SnCuF6 [P-1, no. 2] by r2SCAN => volume 13.1 Å³/atom [expt.: volume 13.44 Å³/atom (diffraction)]
Ga2HfSe4 [P3m1] by r2SCAN => volume 26.4 Å³/atom